Calculated properties

Compound  Symmetry  Method  B_0 [GPa]  measured
GaCu3Ni3Li  Amm2, #38  MACE-MPA-0 (machine-learned potential)  120  -
InS  C2/m  LDA  41  -
Ga2TeSe  P3m1, #156  PET-OMAD-S+D3(BJ) (machine-learned potential)  36  -
half-Heusler TiCoSb  F-43m  SevenNet-0 (machine-learned potential)  112  -
AlGa2P2Sb  P3m1, #156  r2SCAN  75  -
Al2GaB2As5  Imm2, #44  MACE-MPA-0+D3(BJ) (machine-learned potential)  91  -
Ti2ZrPb3O9  Pm, #6  SevenNet-l3i5 (machine-learned potential)  54  -
Sc4CdMgSe8  F-43m, #216  PET-OMat-S (machine-learned potential)  58  -
In3NPAs  P3m1, #156  PET-OMAD-S (machine-learned potential)  71  -
niobium nitride  P6_3mc, #186  SevenNet-0 (machine-learned potential)  203  NbN (hexagonal epsilon, P63/mmc): bulk modulus = 373 GPa (ceramic, 300 K, ultrasonic measurements)
RuCoNiSi6  P3m1  PET-OMat-S (machine-learned potential)  151  -
CrTa5C6  Cmmm, #65  MACE-MPA-0 (machine-learned potential)  352  -